r²SCAN0 predicts that calcium hydride (No. 225) has a theoretical direct band gap of 5.258 eV. r2SCAN predicts that HfTi2GeO8 (Cmmm) (on the lattice of HfSn2GeO8) has a theoretical direct band gap of 2.057 eV. PBEsol0 predicts that zincblende SiGe (uniaxial strain ∥ [001]: -1.2%) has a theoretical direct band gap of 3.319 eV. sX-LDA gives Cd2SrK2Te4 (No. 12) a theoretical direct band gap of 1.668 eV. GW (G0W0@r²SCAN) predicts that Hg2TeS (No. 1) (uniaxial strain ∥ [100]: +2.4%) has a theoretical direct band gap of 1.499 eV. HSE06+D3(BJ) predicts that C9H8BrNO (No. 2) (under an applied pressure of 6 GPa) has a theoretical direct band gap of 3.840 eV. r²SCAN+rVV10 predicts that C20H16Cl4Cu4P4 (No. 2) has a theoretical direct band gap of 1.668 eV. PBEsol gives Au2TlRbI4 (No. 23) a theoretical direct band gap of 2.484 eV. r²SCAN+D3(BJ) gives Po2As2Se (No. 166) (remark: doubtful: the gap is so narrow that the bands may be crossed or inverted) a theoretical direct band gap of 0.130 eV. r²SCANh predicts that InBa3O4F (No. 140) has a theoretical direct band gap of 4.662 eV. HSE06 gives ULi4O5 (No. 87) (biaxially strained by +2.25% in the (001) plane) a theoretical direct band gap of 4.225 eV, a strain energy per atom of 3.911 meV per atom and an avg. in-plane stress (+ = tension) of 2.568 GPa. HSE06 predicts that Na2CsPO4 (No. 121) has a theoretical direct band gap of 5.705 eV. TASK gives CuLuO2 (No. 166) (uniaxial strain ∥ [1-100]: -1.6%) a theoretical direct band gap of 3.637 eV. HSE06 predicts that CsHBr2 (No. 140) has a theoretical direct band gap of 5.658 eV. HSE06 gives ZnPbMg2Te4 (No. 6) a theoretical direct band gap of 2.117 eV. HSE06 predicts that GaAl3P2Sb2 (Cm) has a theoretical direct band gap of 1.083 eV. HSE06 gives HfO2 (Pa-3) a theoretical direct band gap of 6.118 eV and a median of the optical transition energies of 10.72 eV. In the lab, HfO2 (monoclinic, P21/c) shows a smallest direct gap of 5.61 eV (powder, 300 K, diffuse reflectance). HSE06+D3 gives Pt3Sn2SSe9 (No. 8) a theoretical direct band gap of 1.297 eV. HSE06 predicts that a sheet of MoWS3Se (in-plane uniaxial ε = +2%, ⊥ shortest lattice translation, other dimensions kept constant) has a theoretical direct band gap of 2.025 eV, a strain energy per atom of 5.271 meV per atom and an in-plane uniaxial stress (+ tensile, − compressive) of 2.811 N/m. HSE06+D3 predicts that ZnBi2S4 (P-3m1) has a theoretical direct band gap of 1.247 eV. OFR2 predicts that chalcopyrite silver aluminum disulfide has a theoretical direct band gap of 2.067 eV. Experiment gives it a band gap of 3.13 eV (chalcopyrite). HSE06 gives Cs2PdS2 (Cmc21) a theoretical direct band gap of 2.542 eV. r²SCAN+D3(BJ) gives C5H4N2O3S2 (P-1) a theoretical direct band gap of 2.551 eV. GW (G0W0@HSE06) predicts that Li6PO5I (No. 216) (biaxially strained by +1% in the (001) plane) has a theoretical direct band gap of 8.294 eV.